Crystal  Space group  Case  Method  Mean atomic volume [A^3/atom]  experiment
zinc-blende InSb  F-43m  +1.5% biaxial strain in the (111) plane  TPSS  36.6  unstrained InSb (F-43m): volume = 33.98 Å³/atom (diffraction)